DFT results

Compound & Space group & System & Method & Result & experiment \\
\hline
RbMgAs & P4/nmm, No. 129 & - & r²SCAN & atomic volume 28.7 Å3/atom & - \\
Rh3In3Bi4 & Im-3m, No. 229 & - & r2SCAN+rVV10 & atomic volume 22.8 Å3/atom & - \\
Pd8Be & Fm-3m, No. 225 & - & r²SCAN & ΔEf -0.04 eV/atom & - \\
Sr3Ga3Ge2TaO14 & P321, No. 150 & - & an estimate of Ce³⁺'s light (r2SCAN+U ΔSCF and a learned potential's force constants) & predicted Stokes shift ΔS of the Ce³⁺ activator 0.35 eV; predicted full width at half maximum of each of the two Ce³⁺ emission sub-bands at 300 K 236 meV & - \\
chalcopyrite MgSiP2 & - & - & r²SCAN & theoretical direct gap Eg^dir 1.62 eV & band gap = 2.03 eV (chalcopyrite, 298 K, pseudodirect, E perpendicular to c, photoconductivity) \\
Gd2Mn2O7 & Ima2, No. 46 & - & r²SCAN & magnetization M 0.00 μ_B/atom & - \\
BiHf7Si7BO32 & P-42m & - & r2SCAN+rVV10 & magnetization M 0.00 μ_B/atom & - \\
VSiO3 & R-3, No. 148 & - & r2SCAN+U & density 4.61 g cm⁻³; decomposition energy ΔEd (compound minus competing phases) 110 meV per atom & - \\
Li2Mg3Ge2Se8 & Pc, No. 7 & - & r²SCAN & density 3.78 g cm⁻³; decomposition energy ΔEd (compound minus competing phases) 24 meV per atom; atomisation energy per atom 3.42 eV/atom & - \\
Lu2RuAl & P4/mmm & (102) surface & r²SCAN & surface energy 1.56 J/m2 & - \\
Ta3Mo2Bi2 & I4/mmm, No. 139 & - & r²SCAN & theoretical band gap 0.00 eV & - \\
Zr6ON5 & C2/m, No. 12 & - & r²SCAN & ΔEf -2.06 eV/atom & - \\
Sr2Si5N8 & Pmn21, No. 31 & - & PBEsol ΔSCF, scaled to measurement & estimated E_abs (Ce³⁺, lowest 4f→5d) 2.90 eV & - \\
CsCl-type CaPd & Pm-3m, No. 221 & - & r²SCAN & ΔEf -0.66 eV/atom & - \\
BaScO2F & P4/mmm, No. 123 & - & HSE & theoretical band gap 4.84 eV & - \\
BaGdO3 & R-3c & - & r²SCAN & atomic volume 16.7 Å3/atom & - \\
CsSiF5 & C2, No. 5 & - & r2SCAN+rVV10 & atomic volume 18.6 Å3/atom & - \\
WTe2 & Pnma & - & r2SCAN+D4 & atomic volume 26.6 Å3/atom & - \\
Sc6CoTe2 & P-62m, No. 189 & - & r²SCAN & magnetization M 0.00 μ_B/atom & - \\
NaSc7Ta4WC9F6 & Cm, No. 8 & - & r²SCAN & magnetization M 0.00 μ_B/atom & - \\
CdBeTe2 & Pna21, No. 33 & - & r²SCAN & ion-clamped dielectric constant (r²SCAN) 7.27 & - \\
K2NaSc9In6Se18 & Cmcm, No. 63 & - & r²SCAN & magnetization M 0.00 μ_B/atom & - \\
Hf7AgGa2(100) & P4/mmm, No. 123 & - & r²SCAN & surface energy 1.87 J/m2 & - \\
KNO3(10-14) & R-3c, No. 167 & - & r2SCAN+rVV10 & valence band maximum below the vacuum level 5.26 eV & - \\